DFT results

We ran HSE06 on SrMgFeH6 (F-43m, No. 216) (with the lattice vectors of CaMgFeH6) and found that its calculated smallest direct gap is 4.070 eV. When GaAs (P63mc) (on the lattice of GaP) is calculated with SCAN, the calculated smallest direct gap is 1.208 eV. Experimentally, unstrained GaAs (sphalerite, F-43m) has a band gap of 1.43 eV (at Γ). When B1 SrTe is calculated with GW (G0W0 from PBE), the calculated smallest direct gap is 3.662 eV. In experiments on it, the smallest direct gap is 3.6 eV (optical spectroscopy). We ran HSE06 on ordered Ge0.25Si0.75O2 (C2, No. 5) and found that its calculated smallest direct gap is 6.551 eV. When ordered Cd0.75Zn0.25Se (P-43m, No. 215) is calculated with HSEsol, the calculated smallest direct gap is 1.610 eV. When Sc2GaAl2N5 (R-3m, No. 166) is calculated with LDA, the calculated smallest direct gap is 1.461 eV. We ran HSE06 on a 2D sheet of MoTe2 (strained +4% along both in-plane axes) and found that its calculated smallest direct gap is 1.417 eV. We ran LDA on 1T-HfS2 ((0001) biaxial strain, ε∥ = -3.6%, ε⊥ = 0) and found that its calculated smallest direct gap is 1.127 eV. When Ga3AlPAs3 (Cm) (+1.6% biaxial strain in the (010) plane) is calculated with PBE0@PBE, the calculated smallest direct gap is 2.153 eV. When Ga3SeS2 (C2/m, No. 12) (under biaxial strain of +0.8% in the (010) plane) is calculated with r2SCAN+rVV10, the calculated smallest direct gap is 1.653 eV. We ran revPBE+D3(BJ) on GaBP2 (P-4m2, No. 115) and found that its calculated smallest direct gap is 0.377 eV. We ran GLLB-SC on a 2D sheet of CuAlTe2 (uniaxial strain of +1.5% in the sheet plane, transverse to the shortest primitive vector) and found that its calculated smallest direct gap is 2.083 eV. When HgBr2 (P42/nmc, No. 137) (under biaxial strain of -3% in the (001) plane) is calculated with r2SCAN+D3(BJ), the calculated smallest direct gap is 1.742 eV. In the lab, unstrained HgBr2 (Cmc21) shows a band gap of 3.5 eV (end member of Hg(Br,I)2 series). We ran PBE on Sr2HfSnO6 (Fm-3m) and found that its calculated smallest direct gap is 3.815 eV. When ScB2N3 (Cmcm, No. 63) (4 GPa) is calculated with LDA, the calculated smallest direct gap is 1.818 eV. We ran HSE06@PBE on WO3 (P-421m, No. 113) and found that its calculated smallest direct gap is 2.772 eV. Measurements on WO3 (P21/c) find a smallest direct gap of 3.5 eV (direct optical gap, photoelectrochemical). When GaAlN2 (R-3m) is calculated with HSE06, the calculated smallest direct gap is 4.258 eV. We ran PBEsol on CuAu-I Ga0.5Al0.5As and found that its calculated smallest direct gap is 1.227 eV. We ran GW (G0W0 from PBE) on OsGe (P213, No. 198) (under biaxial strain of -0.8% in the (111) plane) and found that its calculated smallest direct gap is 0.707 eV. When TiO2 (P42/mnm, No. 136) (with the lattice vectors of GeO2) is calculated with PBE0, the calculated smallest direct gap is 4.401 eV. As measured, unstrained TiO2 (rutile, P42/mnm) has a smallest direct gap of 3.2 eV. When TiF2Br2 (Cmmm) is calculated with PBEsol, the calculated smallest direct gap is 0.638 eV. When K6OBr4 (R-3c, No. 167) is calculated with HSE06+D3(BJ), the calculated smallest direct gap is 2.851 eV. We ran HSE06@PBE on BaAlSiH (P3m1) (-1% biaxial strain in the (0001) plane) and found that its calculated smallest direct gap is 1.605 eV. We ran PBEsol on TiSiO4 (P21, No. 4) (remark: doubtful: it relaxed to a cell whose proportions differ from the given one's by over 8%) and found that its calculated smallest direct gap is 4.104 eV.